Simulation summary

PBE+rVV10L+U gives rhombohedral CdGeN₂ (cadmium germanium nitride) (space group No. 166) a conduction-band effective mass of 0.11 m_e.

TASK predicts that tetragonal AlSc₂N₃ (space group No. 139) (+4.5% [001] uniaxial strain) has a conduction-band effective mass of 0.27 m_e.

GLLB-SC predicts that B3N2P (space group I-4m2) has a conduction-band effective mass of 0.45 m_e.

LDA gives rhombohedral GaY₂ScN₄ (space group No. 166) a conduction-band effective mass of 0.30 m_e.

LDA (VWN) predicts that monoclinic In₂ScNa₃S₆ (space group No. 12) (remark: doubtful) has a conduction-band effective mass of 0.56 m_e.

optB88-vdW gives cubic cadmium(II) fluoride a conduction-band effective mass of 0.38 m_e. Experimentally, it has an electron mass of 0.4 m_e.

LDA gives tetragonal Al₄AsSb₃ (space group No. 115) a conduction-band effective mass of 0.15 m_e.

LDA gives zinc-blende gallium(III) phosphide (space group No. 216) a conduction-band effective mass of 0.31 m_e. Experiment gives GaP (F-43m) an electron mass of 0.254 m_e.

PBE predicts that Al3P2Sb (space group I-4m2) (on the lattice of Ga3P2Sb) (remark: doubtful) has a conduction-band effective mass of 0.36 m_e.

PBEsol gives B3 aluminium phosphide a conduction-band effective mass of 0.32 m_e.

PBEsol gives tetragonal AlGaN₂ (space group No. 115) a conduction-band effective mass of 0.23 m_e.

GLLB-SC predicts that wurtzite MgS (space group P63mc) has a conduction-band effective mass of 0.31 m_e.

PBE+D3 predicts that rock-salt NaF (space group Fm-3m) (-2% uniaxial strain along [110]) has a conduction-band effective mass of 0.56 m_e.

PBE predicts that cubic TiSiO₄ (titanium orthosilicate) (space group No. 216) has a conduction-band effective mass of 3.70 m_e.

PBE gives HfSiC2 (space group P3m1) a conduction-band effective mass of 0.37 m_e.

optB88-vdW gives tetragonal Al₂InN₃ (space group No. 119) (-4.5% (001) biaxial strain) a conduction-band effective mass of 0.23 m_e.

WC predicts that ScAlN2 (space group P4/mmm) (+1.2% uniaxial strain along [110]) has a conduction-band effective mass of 0.22 m_e.

PBEsol gives cubic K₈Se₃S (space group No. 221) a conduction-band effective mass of 0.32 m_e.

PBE gives Tl2SiF6 (space group Fm-3m) a conduction-band effective mass of 0.56 m_e.

PBEsol predicts that trigonal AlGaInP₃ (space group No. 156) has a conduction-band effective mass of 0.13 m_e.

LDA predicts that rhombohedral InNaSe₂ (space group No. 166) has a conduction-band effective mass of 0.32 m_e.

PBE predicts that 6H-carborundum has a conduction-band effective mass of 0.49 m_e. As measured, it has an electron mass of 0.69 m_e (6H).

r2SCAN predicts that tetragonal Al₂GaN₃ (space group No. 139) ((100)-plane biaxial strain: -2.25%, cell clamped out of plane) has a conduction-band effective mass of 0.51 m_e.

PBEsol gives zinc-blende cadmium(II) selenide (space group No. 216) (-2.4% [001] uniaxial strain, lateral dimensions fixed) a conduction-band effective mass of 0.05 m_e. When CdSe (F-43m) is measured, the electron mass is 0.119 m_e (film, doped, 10.5 nm, 4.2 K, cyclotron resonance).